DFT results

| Formula | Space group | System | Theory | Remark | Result | lab value |
|---|---|---|---|---|---|---|
| ordered SnS₁.₂₅Se₀.₇₅ | Pm, monoclinic | neutral point defect Se(Sn) (site 3 of 4), calculated in a cell of 24 atoms | PBE+D3(BJ) | - | avg. 1NN radial relaxation around the defect (+ outward, − inward) -0.026 Å; maximum host-atom displacement Δr_max 0.061 Å | - |
| ordered Ga₀.₅Al₀.₅N | P3m1, trigonal | (11-20) surface, t_film = 4.7 Å | HSE06@PBE | - | calculated min. direct gap 2.885 eV | - |
| Nb₂CAs MAX phase | - | neutral point defect v(Nb), calculated in a cell of 32 atoms | r2SCAN meta-GGA | - | avg. 1NN radial relaxation around the defect (+ outward, − inward) -0.011 Å; maximum host-atom displacement Δr_max 0.093 Å | - |
| TiSi | Cmmm, orthorhombic | (010) surface, t_film = 8.3 Å | DFT (PBE) | - | DOS within ~0.2 eV of EF 0.830 states/eV per atom | - |
| BaCu₂PAs | I4mm, tetragonal | point defect Sn(As), 1 of 5 replaced | optB88-vdW | doubtful: it includes the strain energy of another functional's geometry | substitutional energy 0.69 eV | - |
| PtCdSb₃ | I4mm, tetragonal | freestanding sheet, layer number N = 1 | r2SCAN meta-GGA | doubtful | vacuum work function 4.49 eV | - |
| AlAsO₄ | I-4, tetragonal | - | MACE-MPA-0+D3(BJ) (machine-learned potential) | - | atomic volume 16.6 A^3/atom | AlAsO4 (P3121): volume = 13.61 Å³/atom (173 K, diffraction) |
| rock-salt NbC | Fm-3m | Cl substituting for C, 12.5% Cl | LAK | - | DOS within ~0.4 eV of EF 0.465 states/eV per atom | - |
| K₂TlLi₃I₃Br₃ | Cm, monoclinic | - | HSEsol | - | calculated energy gap 4.12 eV | - |
| InS | - | freestanding sheet | r2SCAN+D3(BJ) | - | E_vac − E_CBM 4.49 eV | - |
| AgSbI4 | P3m1 | Bi substituting for Sb, 1 in 4 | PBEsol+D3(BJ) | doubtful: the average over energy may be far from the value at the Fermi level itself, and can even change the other way | DOS within ~0.4 eV of EF 0.431 states/eV per atom | - |
| ordered Mg₀.₂Cd₀.₈S₀.₂Se₀.₈ | Imm2, orthorhombic | (100) surface, t_film = 4.3 Å | DFT (PBEsol) | - | mean nearest-neighbor separation 2.513 Å; film thickness t from the outermost nuclear positions 3.034 Å; minimum nearest-neighbour distance 2.368 Å | - |
| alpha-MoB₂ | P6/mmm, hexagonal | - | DFT-LDA | - | DOS within ~0.2 eV of EF 0.498 states/eV per atom; average Fermi velocity 6.373 10⁵ m/s | - |
| H₂CoO₂ | C2/m, monoclinic | neutral point defect v(H), calculated in a cell of 30 atoms | rVV10 | doubtful | maximum host-atom displacement Δr_max 0.487 Å | - |
| ZrS₂ | P2₁/c, monoclinic | (010) surface, t_film = 6.3 Å | DFT (PBEsol) | - | E_vac − E_CBM 3.55 eV | - |
| ordered CaTe₀.₇₅Se₀.₂₅ | Pm-3m, cubic | - | DFT (PBEsol) | - | compression modulus 43 GPa | - |
| MoTe₂ | P2₁/m, monoclinic | freestanding sheet, layer number N = 1 | PBE+D3(BJ) | - | vacuum work function 4.44 eV | MoTe2 (1T' (monoclinic), P21/m): work function = 4.5 eV (film, UPS) |
| B1 BaO | - | (110) surface, t_film = 6.0 Å | HSE06@PBE | - | E_vac − E_CBM 1.43 eV | BaO (Fm-3m): electron affinity = 1 eV (single crystal, approximate value, optical) |
| TiCo2Hg | Fm-3m | (110) surface, 8.6 Å film | r2SCAN meta-GGA | - | E_surf 1.73 J m-2 | - |
| cotunnite-type CaF₂ | - | (010) surface, t_film = 7.3 Å | DFT (PBE) | - | E_vac − E_CBM 1.42 eV | - |
| rutile MoO₂ | - | (001) surface, t_film = 4.0 Å | WC | - | E_surf 1.76 J m-2 | - |
| ordered W₀.₅Mo₀.₅Se₁.₅Te₀.₅ | P3m1, trigonal | point defect Nb(Mo) (next to 6 Se), 1 of 6 replaced | rev-vdW-DF2 | - | a-axis length 3.375 Å; c 26.42 Å; average distance from the impurity site to the 6 nearest atoms 2.589 Å; volume change per atom 0.218 % | - |
| K₂PtS₂ | Immm, orthorhombic | (010) surface, t_film = 10.3 Å | DFT (PBE) | - | ionisation energy 3.99 eV | - |
| zinc-blende InAs | F-43m | - | DFT (PBEsol) | - | atomic volume 28.3 A^3/atom | volume = 27.79 Å³/atom (diffraction) |
| ordered TiSi₀.₈₇₅Ge₀.₁₂₅ | P2/m, monoclinic | neutral point defect v(Si) (site 3 of 5), relative to the pure elements, supercell of 32 atoms | PET-OMAD-S (machine-learned potential) | doubtful | ΔEf 2.07 eV | - |
| Ta3NbO10 | Amm2 | H substituting for O (site 3 of 6), 1 in 20 | DFT-LDA | doubtful: it includes the strain energy of another functional's geometry | substitutional energy 4.93 eV | - |
| ordered WS₀.₅Se₁.₅ | C2/m, monoclinic | - | HSE06@PBE | - | calculated energy gap 1.24 eV | - |
| ordered Mg₀.₄Zn₀.₆O | R3m, rhombohedral | point defect F(O) (site 1 of 5), dopant: F, 6.67% | DFT (PBE) | - | a-axis length 3.289 Å; c 40.29 Å; average distance from the impurity site to the 4 nearest atoms 2.203 Å; volume change per atom 2.421 % | - |
| AuCu3-type ScIn₃ | Pm-3m, cubic | (111) surface, t_film = 10.3 Å | DFT (PBE) | doubtful | DOS within ~0.2 eV of EF 0.545 states/eV per atom | - |
| ordered Zr₀.₅Ti₀.₅O₂ | Pc, monoclinic | - | PET-OMat-S (machine-learned potential) | - | atomic volume 11.2 A^3/atom | - |
| InVO₃ | R-3, rhombohedral | - | DFT (PBE) | doubtful: it includes the strain energy of another functional's geometry | formation enthalpy -1.72 eV atom⁻¹ | - |
| ordered Hf₀.₅Ti₀.₅W₂ | F-43m, cubic | neutral point defect v(Ti), calculated in a cell of 24 atoms | AM05 | - | DOS within ~0.4 eV of EF 0.743 states/eV per atom | - |